Simulation summary

At the GFN1-xTB (tight binding) level, cubic diamond (C) (+2% (110) biaxial strain) shows a cell volume per atom of 5.8 Å^3/atom. Experiment gives unstrained C (Fd-3m) a volume of 5.67 Å³/atom (293 K, diffraction).

At the SevenNet-0 (machine-learned potential) level, Ni₅Fe₂Mn₃ (space group P4/mmm) shows a cell volume per atom of 12.0 Å^3/atom.

According to vdW-DF-cx, Hg5S4Se (space group R3m) has a cell volume per atom of 25.9 Å^3/atom.

According to PBE, Ba3HfZr2O9 (space group Cmmm) has a cell volume per atom of 15.1 Å^3/atom.

According to PET-MAD-S 1.6+D3(BJ) (machine-learned potential), beta-Zr₂N₂S (pressurized to 3 GPa) has a cell volume per atom of 14.2 Å^3/atom. Measurements on Zr2N2S (P63/mmc) at ambient pressure find a volume of 14.47 Å³/atom (diffraction).

At the PET-OMat-S (machine-learned potential) level, Ga₃PAsSb (space group P3m1) (-1.5% (0001) biaxial strain) shows a cell volume per atom of 24.2 Å^3/atom.

At the SevenNet-0 (machine-learned potential) level, ZrHf₆C₇ (space group R-3m) shows a cell volume per atom of 12.7 Å^3/atom.

According to PBE, Ge₃Si (space group R3m) (-1.2% (11-20) biaxial strain) has a cell volume per atom of 22.6 Å^3/atom.